Benchmark for cubic perovskite CsCdF3 (Pm-3m)

C44. Calculations give 21.19 GPa with DFT-PBEsol, 23.05 GPa with PET-MAD-S 1.6 (machine-learned potential), 20.08 GPa with SevenNet-0 (machine-learned potential), 20.54 GPa with PET-OMAD-S (machine-learned potential), 23.27 GPa with DFT-r2SCAN, 20.6 GPa with PET-OMat-S (machine-learned potential), 20.61 GPa with PBE+U and 20.32 GPa with DFT-PBE. Experiment gives 25 GPa (elastic wave velocities).

Density. Calculations give 5.632 g/cm³ with DFT-PBEsol, 5.5 g/cm³ with PBE0, 5.299 g/cm³ with DFT-PBE, 5.597 g/cm³ with DFT-r2SCAN, 5.447 g/cm³ with DFT-HSE06, 5.68 g/cm³ with r²SCAN0 and 5.7 g/cm³ with r²SCAN+rVV10. In the lab it is 5.639 g/cm³ (perovskite (cubic), 298 K, X-ray).

C12. Calculations give 33.63 GPa with DFT-PBE, 39.42 GPa with DFT-PBEsol, 34.29 GPa with SevenNet-0 (machine-learned potential), 39.9 GPa with PET-MAD-S 1.6 (machine-learned potential), 39.41 GPa with DFT-r2SCAN, 33.53 GPa with PET-OMat-S (machine-learned potential), 37.47 GPa with PET-OMAD-S (machine-learned potential) and 33.58 GPa with PBE+U. In the lab it is 40.5 GPa (elastic wave velocities).

Shear modulus. Calculations give 26.73 GPa with PET-MAD-S 1.6 (machine-learned potential), 26.51 GPa with DFT-PBEsol, 23.33 GPa with SevenNet-0 (machine-learned potential), 24.04 GPa with PBE+U, 25.78 GPa with PET-OMAD-S (machine-learned potential), 23.51 GPa with DFT-PBE, 23.79 GPa with PET-OMat-S (machine-learned potential), 30 GPa with r²SCAN+rVV10 and 28.5 GPa with DFT-r2SCAN. In the lab it is 28.04 GPa (perovskite (cubic), 298 K, Hill average from single-crystal constants, ultrasonic pulse).

C11. Calculations give 92.64 GPa with SevenNet-0 (machine-learned potential), 109.6 GPa with PET-OMAD-S (machine-learned potential), 94.03 GPa with PBE+U, 92.07 GPa with DFT-PBE, 92.51 GPa with PET-OMat-S (machine-learned potential), 106.6 GPa with PET-MAD-S 1.6 (machine-learned potential), 118.5 GPa with DFT-r2SCAN and 113.3 GPa with DFT-PBEsol. In the lab it is 107.8 GPa (elastic wave velocities).

Poisson's ratio. Calculations give 0.312 with PET-MAD-S 1.6 (machine-learned potential), 0.316 with PET-OMAD-S (machine-learned potential), 0.307 with DFT-PBE, 0.31 with SevenNet-0 (machine-learned potential), 0.31 with DFT-r2SCAN, 0.305 with PET-OMat-S (machine-learned potential), 0.305 with PBE+U and 0.318 with DFT-PBEsol. Experiment gives 0.307 (perovskite (cubic), 298 K, Hill average from single-crystal constants, ultrasonic pulse).